In the lab, undoped KBe2BO3F2 (R32) shows an optical gap of 8.43 eV (UV absorption edge). revPBE predicts that a neutral B vacancy in KBBF (KBe2BO3F2) in R32 (36-atom cell) has a computed width of the largest electronic gap close to EF of 4.926 eV and a computed occupied-unoccupied gap of 0.000 eV.

Experimentally, BiTaO4 (P-1) has a band gap of 2.77 eV (powder, UV-visible diffuse reflectance). LDA predicts that BiTaO4 in Pmn2_1, No. 31 has a computed energy band gap of 2.30 eV.

PBE predicts that a (010)-oriented InGa2N3 surface in Imm2, No. 44 (5.0 Å film) has an electron affinity of 4.78 eV.

r²SCAN gives a neutral Si vacancy (site 3 of 4) in TiPt3Si4 in Pm (32-atom cell) an average outward displacement of the defect's nearest neighbors of -0.050 Å and a maximum displacement of a host atom from its unrelaxed position of 0.287 Å.

MACE-MPA-0 (machine-learned potential) gives BaAu2O4 in I4_1/a, No. 88 an enthalpy of formation of -1.20 eV per atom.

PET-OMat-S (machine-learned potential) gives a neutral tungsten vacancy defect (v_W) in TaWTe4 in P-6m2, No. 187 (24-atom cell, from the pure elements) (remark: doubtful: it includes the strain energy of another functional's geometry) a defect formation energy of 2.22 eV.

PBE gives a substitutional antimony impurity at the germanium site (Sb_Ge) in MoAlGe in P3_212, No. 153 (1 in 9) a near-Fermi-level density of states (DOS, window half-width ≈ 0.4 eV) of 0.485 states/eV per atom.

EAM (force field) gives FeCo2Pd3 in Cm, No. 8 a bulk modulus B of 175 GPa.

r²SCAN predicts that a neutral gallium vacancy defect (v_Ga) in Ag2AlGaS4 in I-4, No. 82 (32-atom cell, from the pure elements) has a defect formation energy of 5.01 eV.

optB88-vdW predicts that MoSeTe in Pm, No. 6 has an enthalpy of formation of -0.37 eV per atom.

PBE predicts that a (11-20)-oriented ScAlN2 surface in P3m1, No. 156 (6.7 Å film) has a surface energy σ of 1.40 J/m^2.

PET-OMAD-S (machine-learned potential) predicts that a substitutional zinc impurity at the germanium site (Zn_Ge) in TiRuGe in P4/nmm, No. 129 (1 in 8) has a substitutional energy of 1.48 eV.

When bulk HfO2 (monoclinic, P21/c) is measured, the band gap is 5.8 eV. HSE06 gives the (010) surface of monoclinic HfO2 in P21/c (10.3 Å film) (remark: doubtful: the cell's symmetry or starting geometry may have kept it from a lower structure) a computed energy band gap of 2.95 eV.

PBE predicts that a (100)-oriented InGaAsSb surface in Pmm2, No. 25 (19.7 Å film) has an electron affinity of 4.37 eV.

r²SCAN gives a (110)-oriented chalcopyrite AgGaSe2 surface in I-42d, No. 122 (8.4 Å film) an IP of 5.90 eV.

LDA gives CoNiSi4 in C2/m, No. 12 a separation of the closest pair of atoms of 2.267 Å.

PBEsol gives the (0001) surface of hcp Co in P63/mmc (7.9 Å film) a near-Fermi-level density of states (DOS, window half-width ≈ 0.2 eV) of 0.820 states/eV per atom, a spin polarization near EF of -62.88 % and a maximum spin magnetic moment on a single atom of 1.690 Bohr magnetons.

r²SCAN predicts that the (11-20) surface of KO3Cl phase II in R3m (11.4 Å film) has an avg. NN distance rNN of 1.750 Å, a slab thickness between the outermost nuclei of 10.48 Å and a separation of the closest pair of atoms of 1.488 Å.

PBE gives Cd substituting for Li in LiSrSbS3 in P21/c (1 in 4) a unit-cell parameter a of 5.991 Å, a unit-cell parameter b of 12.35 Å, a c lattice constant of 8.061 Å, an average bond length at the dopant site (4 nearest neighbors) of 2.661 Å and a per-atom volume change ΔV/V0 of -0.634 %.

optB88-vdW gives MnNiTi2O6 in R3, No. 146 (remark: not the ground state) a net magnetic moment μ of 0.70 μB/atom.

When ThSiO4 (I41/amd) is measured, the formation enthalpy is -2117.5 kJ/mol (thorite, 298.15 K). LDA predicts that thorite (ThSiO4) has an enthalpy of formation of -3.70 eV per atom.

In experiments on LiFeAs (P4/nmm), the volume is 14.94 Å³/atom (100 K, diffraction). PBE predicts that LiFeAs in P4/nmm, No. 129 (remark: doubtful) has an atomic volume of 14.7 Å^3/atom.

MACE-MPA-0 (machine-learned potential) gives In4GaP3As2 in R3m, No. 160 (remark: without LO-TO splitting) a highest phonon wavenumber at q = 0 (without LO–TO splitting) of 329 cm-1.

PBEsol predicts that a (100)-oriented epsilon-Au3In surface (4.7 Å film) has a surface energy σ of 0.82 J/m^2.